Computed values

Crystal; Symmetry; System; Method; Result; lab value
BaCaTe2; R3m; -; DD-RSH-CAM; theoretical min. direct gap 3.190 eV; -
In3AlP2Sb2; Pmm2; -; DFT-PBEsol; atomic volume 28.3 A^3/atom; -
γ-Sr2GeSe4; -; -1.5% biaxial strain in the (001) plane; DFT-PBEsol; theoretical min. direct gap 1.575 eV; unstrained Sr2GeSe4 (Ama2): band gap 2.0 eV (optical)
KPN2; Fd-3m; -; SCAN; atomic volume 12.6 A^3/atom; -